Simulation summary

At the PBEsol+D3 level, GaN shows a volume of 11.7 Å³ per atom. In experiments on it, the volume is 11.52 Å³/atom (diffraction). According to PET-OMAD-S (machine-learned potential), vacancy-ordered double perovskite Rb₂PtCl₆ has a volume of 27.1 Å³ per atom. When it is measured, the volume is 26.82 Å³/atom (diffraction). According to TPSS, Ti₃RuOs₂ (space group P3̄m1, No. 164) has a volume of 14.5 Å³ per atom. At the PBE+D3 level, Na2HgO2 (space group I4/mmm) shows a volume of 16.0 Å³ per atom. When it is measured, the volume is 15.49 Å³/atom (diffraction). At the optB86b-vdW level, B2 ScAg (space group Pm-3m) shows a volume of 19.6 Å³ per atom. Measurements on it find a volume of 19.86 Å³/atom (diffraction). According to MS2, Ti₃NbH₈ (space group Pm3̄m, No. 221) has a volume of 7.3 Å³ per atom. According to r²SCAN, BaAu₂ (space group P6/mmm, No. 191) (+0.5% biaxial strain in the (10-10) plane) has a volume of 28.5 Å³ per atom. Experimentally, unstrained BaAu2 (P6/mmm) has a volume of 27.44 Å³/atom (diffraction). According to GGA-PBEsol, α-Ca has a volume of 40.6 Å³ per atom. In experiments on Ca (Fm-3m), the volume is 43.93 Å³/atom (298 K, diffraction). At the r²SCAN level, InAuPdSn (space group P3m1, No. 156) shows a volume of 21.2 Å³ per atom. According to PBEsol+D3(BJ), AuAg₂Cd (space group P3̄m1, No. 164) has a volume of 16.7 Å³ per atom. According to r²SCAN, Sr₂CuO₃ (space group Immm, No. 71) has a volume of 14.5 Å³ per atom. Measurements on it find a volume of 14.54 Å³/atom (diffraction). According to GGA-PBE, SrC₂-I (+1% uniaxial strain along [110]) has a volume of 19.5 Å³ per atom. As measured, unstrained SrC2 (I4/mmm) has a volume of 19.09 Å³/atom (diffraction).